compound & space group & system & lab value & method & remark & result \\
\hline
Ge$_{3}$SnTe$_{4}$ & I$\bar{4}$2m, tetragonal & - & - & PBEsol & - & computed band gap 0.00 eV \\
Mg4ZnO5 & R-3m & -0.8% biaxial strain in the (0001) plane & - & r²SCAN & - & mean lattice thermal conductivity at 300 K 16.17 W/(m K); lattice thermal conductivity across the c axis at 300 K 20.62 W/(m K); lattice thermal conductivity along the c axis at 300 K 7.287 W/(m K); mean lattice thermal conductivity at 300 K with a single isotope of each element 17.22 W/(m K) \\
InGaAl2N4 & Cm & - & - & PBEsol & without LO-TO splitting & top optical phonon 735 cm-1 \\
SrZnO$_{2}$ & P3$_{1}$21, trigonal & on the lattice of BaZnO2 & SrZnO2 (Pnma): band gap = 3.95 eV (nanostructure, optical absorption edge) & r²SCAN & - & computed smallest direct gap 2.399 eV \\
PbCu$_{2}$O$_{3}$ & Cmmm, orthorhombic & on the lattice of BaCu2O3 & - & LDA & - & computed band gap 0.00 eV \\
RbAg$_{2}$RhF$_{6}$ & R$\bar{3}$, rhombohedral & +1.6% biaxial strain in the (11-20) plane & - & r²SCAN+D3(BJ)-ATM+SOC & - & energy relative to the unstrained cell 1.025 meV/atom; mean in-plane stress, positive in tension 0.630 GPa \\
Nb3Hg & Pm-3n & - & - & LDA & - & computed band gap 0.00 eV \\
Ca$_{2}$MgH$_{6}$ & P$\bar{3}$m1, trigonal & - & - & OFR2 & - & energy of formation -0.47 eV/atom \\
Ba$_{2}$SrSnO & P4/mmm, tetragonal & - & - & SCAN+rVV10 & - & energy of formation -1.66 eV/atom \\
PdAuAgIn & I$\bar{4}$m2, tetragonal & - & - & PBEsol & - & bulk modulus 142 GPa \\
Pt$_{3}$Sn$_{2}$Pb & R32, rhombohedral & - & - & r²SCAN & - & lowest optical phonon at the zone centre (negative if imaginary) 55.03 cm⁻¹ \\
Ag$_{4}$Cu$_{4}$Bi$_{3}$Sb & P$\bar{4}$3m, cubic & - & - & HISS & - & volume 20.8 Å³/atom \\
Sr5Se4Te & Immm & +3.6% uniaxial strain along [001], other dimensions held & - & HSE06 & - & computed band gap 2.77 eV \\
LiCaCoH6 & F-43m & -1% biaxial strain in the (110) plane & - & LDA & - & computed band gap 1.83 eV \\
Ta$_{4}$InGeN$_{2}$ & P$\bar{6}$m2, hexagonal & - & - & HSE06 & doubtful: it includes the strain energy of another functional's geometry & energy of formation -0.53 eV/atom \\
MnAgGa & P6$_{3}$/mmc, hexagonal & - & - & PBEsol & - & volume 15.1 Å³/atom \\